DFT results

hexagonal FeGe, ferromagnetically ordered | DFT (PBEsol) | electronic density of states near the Fermi level (within about 0.4 eV) 0.855 states/eV per atom | spin polarization ratio near the Fermi energy -49.14 % | largest atomic spin magnetic moment 1.417 μB [experiment: FeGe (B35-type hexagonal kagome (CoSn type), P6/mmm): ordered moment 1.5 μB (single crystal, for Fe, neutron scattering)]
MnFe₂Ge in R3̄m, #166, -1.5% equibiaxial strain in (0001) | DFT (PBE) (remark: doubtful) | electronic density of states near the Fermi level (within about 0.4 eV) 0.760 states/eV per atom | largest atomic spin magnetic moment 2.513 μB | energy difference ΔE with respect to the unstrained lattice 7.745 meV per atom | direction-averaged in-plane stress σip (positive for tension) -7.355 GPa
Hf2Zr2SnSe10 in R-3m | DFT (r2SCAN) | electronic density of states near the Fermi level (within about 0.4 eV) 0.285 states/eV per atom
NbV₄C₃ in P6₃/mmc, #194, external pressure of 5 GPa | SCAN | electronic density of states near the Fermi level (within about 0.4 eV) 0.590 states/eV per atom
Ti4GeSi7 in C2, +2.4% shear strain between [001] and [010] | DFT (r2SCAN) | electronic density of states near the Fermi level (within about 0.4 eV) 0.338 states/eV per atom | energy difference ΔE with respect to the unstrained lattice 1.843 meV per atom | shearing stress (τ) 1.773 GPa
Y₄Al₄Ge₃Si in Amm2, #38, +3% equibiaxial strain in (001) | DFT (LDA) | electronic density of states near the Fermi level (within about 0.4 eV) 0.312 states/eV per atom | energy difference ΔE with respect to the unstrained lattice 19.05 meV per atom | direction-averaged in-plane stress σip (positive for tension) 5.025 GPa
CoNi₃Si₈ in Pmmm, #47, +0.75% equibiaxial strain in (001) | DFT (PBEsol) | electronic density of states near the Fermi level (within about 0.4 eV) 0.204 states/eV per atom | energy difference ΔE with respect to the unstrained lattice 1.443 meV per atom | direction-averaged in-plane stress σip (positive for tension) 2.453 GPa
Nb₂Si₄C₅ in R3̄m, #166 | DFT (LDA) | electronic density of states near the Fermi level (within about 0.4 eV) 0.218 states/eV per atom
klockmannite CuSe in P63/mmc, +2.4% biaxial strain in the (0001) plane | DFT (LDA) | electronic density of states near the Fermi level (within about 0.4 eV) 0.361 states/eV per atom | energy difference ΔE with respect to the unstrained lattice 14.60 meV per atom | direction-averaged in-plane stress σip (positive for tension) 4.939 GPa
NaMg14Nb in P-6m2, +3% biaxial strain in the (11-20) plane | DFT (r2SCAN) | electronic density of states near the Fermi level (within about 0.4 eV) 0.517 states/eV per atom
Co₂Ge in Pnma, #62, +2% equibiaxial strain in (010) | vdW-DF2 | electronic density of states near the Fermi level (within about 0.4 eV) 1.020 states/eV per atom | spin polarization ratio near the Fermi energy -28.43 % | largest atomic spin magnetic moment 0.680 μB
Ta3NbS10 in P4mm, at 1 GPa | DFT (PBEsol) | electronic density of states near the Fermi level (within about 0.4 eV) 0.448 states/eV per atom
Al₆N₅Sb in P3m1, #156 | DFT (r2SCAN) | electronic density of states near the Fermi level (within about 0.4 eV) 0.095 states/eV per atom
Ti₈Al₄CN₃ in P3̄m1, #164, -2% equibiaxial strain in (0001) | DFT (PBEsol) | electronic density of states near the Fermi level (within about 0.4 eV) 0.434 states/eV per atom | energy difference ΔE with respect to the unstrained lattice 11.45 meV per atom | direction-averaged in-plane stress σip (positive for tension) -7.376 GPa
In₆NP₃Sb₂ in P3m1, #156, under uniaxial strain of -1.6% in the [11̄00] direction | DFT (r2SCAN) (remark: doubtful: the k-mesh, or the interpolation on it, may be too coarse) | electronic density of states near the Fermi level (within about 0.4 eV) 0.073 states/eV per atom
V₂Nb₃Ta₂C₇ in R3m, #160, uniaxially strained by -3% along [0001], zero transverse strain | DFT (PBEsol) | electronic density of states near the Fermi level (within about 0.4 eV) 0.391 states/eV per atom | energy difference ΔE with respect to the unstrained lattice 16.31 meV per atom | tension-positive uniaxial stress -17.26 GPa